{"formula": "InAl2C", "sg": "C2/m", "xc": "SevenNet-l3i5 (machine-learned potential)", "V/N [Å^3/atom]": 17.4}
{"formula": "BaTeS3", "sg": "Pnma", "xc": "DFT-HSE06", "V/N [Å^3/atom]": 29.1}
{"formula": "Hf2W2C3", "sg": "P-1", "xc": "DFT-PBEsol", "V/N [Å^3/atom]": 12.4}
{"formula": "ordered Hf2Ge0.5Si0.5", "sg": "I422", "xc": "DFT-PBEsol", "V/N [Å^3/atom]": 18.6}
{"formula": "NiAuSn4", "sg": "P4/mmm", "xc": "vdW-DF3-opt1", "V/N [Å^3/atom]": 22.6}
{"formula": "ordered In0.8Ga0.2As0.8Sb0.2", "sg": "Cm", "xc": "MACE-MPA-0+D3(BJ) (machine-learned potential)", "V/N [Å^3/atom]": 28.6}
{"formula": "PbSe", "sg": "P63/mmc", "experimental value": "PbSe (Fm-3m): volume 28.45 Å³/atom (120 K, diffraction)", "xc": "HSE12s", "V/N [Å^3/atom]": 29.4}
{"formula": "CdI2", "sg": "P-3m1", "experimental value": "volume 35.47 Å³/atom (diffraction)", "xc": "HSE06+D3", "V/N [Å^3/atom]": 37.2}
{"formula": "IrRu4Ni3", "sg": "P2/m", "xc": "r2SCAN+rVV10", "V/N [Å^3/atom]": 12.5}
{"formula": "Sc6Ge2PTe3", "sg": "C2/m", "xc": "DFT-PBEsol", "V/N [Å^3/atom]": 22.0}
{"formula": "InGa6P4Sb3", "sg": "Cm", "xc": "DFT-r2SCAN", "V/N [Å^3/atom]": 24.4}
{"formula": "PdNb2Te4Se2", "sg": "Cm", "xc": "rVV10", "V/N [Å^3/atom]": 26.4}
{"formula": "Ti2MnPd3Cd2", "sg": "Fmmm", "xc": "DFT-r2SCAN", "remark": "doubtful", "V/N [Å^3/atom]": 16.5}
{"formula": "CdAt2", "sg": "R-3m", "xc": "r2SCAN+D3(BJ)", "V/N [Å^3/atom]": 39.0}
{"formula": "CoAgCu2", "sg": "R3m", "xc": "EAM (force field)", "V/N [Å^3/atom]": 13.3}
{"formula": "YTi2Ni9", "sg": "R-3m", "xc": "HISS", "V/N [Å^3/atom]": 12.5}